DFT results

F7 Mn1 Sc1 [P2_1] | r2SCAN+U | atomic volume: 12.0 Å³/atom
Ac2PuN4 [I4/mmm] | DFT (r2SCAN) | atomic volume: 17.2 Å³/atom
H3 Se1 Tl1 [P2_1/c] | r2SCAN+rVV10 | atomic volume: 18.1 Å³/atom
Au2 Cs4 Te1 [I-42d] | DFT (r2SCAN) | atomic volume: 47.6 Å³/atom
KHgPd2F8 [P-1] | DFT (r2SCAN) | atomic volume: 15.3 Å³/atom
Bi1 Ca1 Eu1 [I4/mmm] | r2SCAN+rVV10 | atomic volume: 33.9 Å³/atom
Co7O2(AsO6)(AsO4) [Imma] | r2SCAN+U | atomic volume: 10.7 Å³/atom
Fe1 Hf2 Ni9 [P4/mmm] | DFT (r2SCAN) | atomic volume: 12.0 Å³/atom
Cu5 Ge2 Mg1 [P4/mmm] | DFT (r2SCAN) | atomic volume: 13.3 Å³/atom
Au1 In1 Pd1 [I4mm] | DFT (r2SCAN) | atomic volume: 17.6 Å³/atom
RuPd7Pt4 [P-3m1] | DFT (r2SCAN) | atomic volume: 14.9 Å³/atom
Co1 Ru1 Sc1 Ta1 [P4mm] | DFT (r2SCAN) | atomic volume: 15.6 Å³/atom
Ge1 S4 Tl4 [Cc] | r2SCAN+rVV10 | atomic volume: 27.3 Å³/atom [expt.: volume = 27.51 Å³/atom (diffraction)]
CaHgGe [P63mc] | DFT (r2SCAN) | atomic volume: 23.2 Å³/atom
B2 Ru5 W2 Zn1 [P4/mbm] | DFT (r2SCAN) | atomic volume: 12.3 Å³/atom
KCaRhCl6 [P-31c] | r2SCAN+rVV10 | atomic volume: 27.6 Å³/atom
Mg6FeGa2 [P-62m] | DFT (r2SCAN) | atomic volume: 19.0 Å³/atom
Co1 Ga1 Mg2 [P6_3/mmc] | DFT (r2SCAN) | atomic volume: 16.7 Å³/atom
Ga1 Ni1 Ru1 V1 [F-43m] | DFT (r2SCAN) | atomic volume: 12.8 Å³/atom
Sb2 Si1 Ti1 Zr4 [I4/mcm] | DFT (r2SCAN) | atomic volume: 20.2 Å³/atom
Sr6FeRu2O12 [C2/m] | r2SCAN+U | atomic volume: 13.8 Å³/atom
O22 Pr4 Si4 V5 [P-1] | r2SCAN+U | atomic volume: 11.8 Å³/atom
Cr1 O9 Sb2 Sr3 [P-3m1] | r2SCAN+U | atomic volume: 13.0 Å³/atom
LaNi9Si4 [I4/mcm] | DFT (r2SCAN) | atomic volume: 12.3 Å³/atom [expt.: volume = 12.71 Å³/atom (diffraction)]
Bi1 Sc2 Te6 Tl3 [C2/m] | r2SCAN+rVV10 | atomic volume: 32.4 Å³/atom
Ho3 Na4 Se8 Tm1 [R-3m] | r2SCAN+rVV10 | atomic volume: 24.7 Å³/atom
Al1 Au1 Ni2 [P4/mmm] | DFT (r2SCAN) | atomic volume: 12.8 Å³/atom
Ge1 Pd2 Si1 Sr1 [P4/nmm] | DFT (r2SCAN) | atomic volume: 19.1 Å³/atom
Bi2 Ca2 P1 Sc2 [I4/mmm] | r2SCAN+rVV10 | atomic volume: 27.9 Å³/atom
Ca2PtGa7 [P-4m2] | DFT (r2SCAN) | atomic volume: 19.2 Å³/atom
Ag2 In1 Tm1 [Fm-3m] | DFT (r2SCAN) | atomic volume: 20.3 Å³/atom [expt.: volume = 20.24 Å³/atom (diffraction)]
Er3 F1 O10 Se2 Si1 [Pnna] | DFT (r2SCAN) | atomic volume: 13.4 Å³/atom